{"compound": "InGa3Al2N6", "space_group": "P3m1, trigonal", "system": "under biaxial strain of -2.4% in the (0001) plane", "method": "PBEsol", "computed lowest direct band-gap energy E_dir [eV]": 0.746}
{"compound": "cubic LaFeO3", "space_group": "Pm-3m", "system": "at 4 GPa", "measured": "LaFeO3 (Pnma) at ambient pressure: volume = 12.14 Å³/atom (275 K, diffraction)", "method": "CHGNet 0.3.0 (machine-learned potential)", "cell volume per atom [Å³ per atom]": 12.1}